First-principles data

With optB88-vdW, we obtain for NaAuBr3 (C2/m) (under +1.12% shear between [001] and [010]) a computed minimum direct band gap of 0.368 eV.
Calculations on CaSrSn2O6 (Amm2) with MACE-MPA-0 (machine-learned potential) (remark: without LO-TO splitting) yield a highest optical phonon frequency at Γ of 734 cm⁻¹.
Calculations on CaAg2GeO4 (I-42m) (+2.4% uniaxial strain along [100]) with GGA-PBEsol (remark: doubtful: the gap is so narrow that the bands may be inverted) yield an orientationally averaged effective hole mass (harmonic average) of 2.107 m_e.
Measurements on LaCr4Cu3O12 (Im-3) find an ordered moment of 1.6 μB (for Cr, 5 K, neutron powder diffraction). With PBE+U, we obtain for LaCr4Cu3O12 (Immm) a largest single-site spin moment (m_max) of 2.830 μB.